First-principles data

Formula	Symmetry	System	lab value	Method	Average volume per atom [A^3/atom]
YNbO₂S₂	P4̄m2	-	-	PBE	16.8
TiTaWN3	Pm	-	-	r2SCAN	10.2
fcc copper	-	-	volume 11.83 Å³/atom (diffraction)	PBEsol	11.4
Li4NH	I41/a	-	volume 9.79 Å³/atom (293 K, diffraction)	PBE+D3(BJ)	9.1
Ti₆CN₅	C2/m	-	-	r2SCAN	9.6
FeCoB2	Pmn21	+3% uniaxial strain along [010]	-	PBEsol	7.7
η2-AlCu	-	-	volume 14.03 Å³/atom (diffraction)	r2SCAN	13.7
AuFeMn₂O₆	R3	-	-	SevenNet-l3i5 (machine-learned potential)	11.1
Sn₂TiTaO₆	P4/mmm	-	-	r2SCAN	12.7
Bi₅SbSe₆	P3m1	-	-	GFN1-xTB (tight binding)	26.6
CdZn4Se5	I-4m2	-3% biaxial strain in the (100) plane	-	PBEsol	22.7
Sn3C2Ge	P63mc	-2.25% biaxial strain in the (0001) plane	-	PET-OMat-S (machine-learned potential)	20.1
HfZr₃Se₈	R3̄m	-	-	CHGNet 0.3.0 (machine-learned potential)	23.8
WHf₂SiO₈	Pm	P = 4.5 GPa	-	PBEsol	10.7
Sc₃AlN₄	Pmmm	-	-	LDA	10.3
Hf₃TiN₄	R3̄m	(101̄0) biaxial strain, ε = +0.8%	-	PBE	11.3
C16 Zr₂Ni	I4/mcm	(001) biaxial strain, ε = +3%	unstrained Zr2Ni (I4/mcm): volume 18.32 Å³/atom (diffraction)	EAM (force field)	18.2
C15 ScIr₂	-	(110) biaxial strain, ε = +0.8%	unstrained ScIr2 (Fd-3m): volume 16.53 Å³/atom (diffraction)	PBE	17.1
CsNaF₂	P4/mmm	-	-	PBEsol	21.7
CoFe	Cmmm	uniaxial [100] strain of +4.5%	unstrained CoFe (Pm-3m): volume 11.66 Å³/atom (diffraction)	PET-OMat-S (machine-learned potential)	11.5
ZrNbSiN	R3m	-	-	MACE-MPA-0 (machine-learned potential)	14.8
Ga₇AlP₈	P4̄m2	(001) biaxial strain, ε = +2.4%	-	MACE-MPA-0 (machine-learned potential)	21.3
Na2KS3	Amm2	+2.25% uniaxial strain along [100]	-	PBE	26.2
ZrSi₃O₈	P3	-	-	rigid-ion Morse (force field)	18.9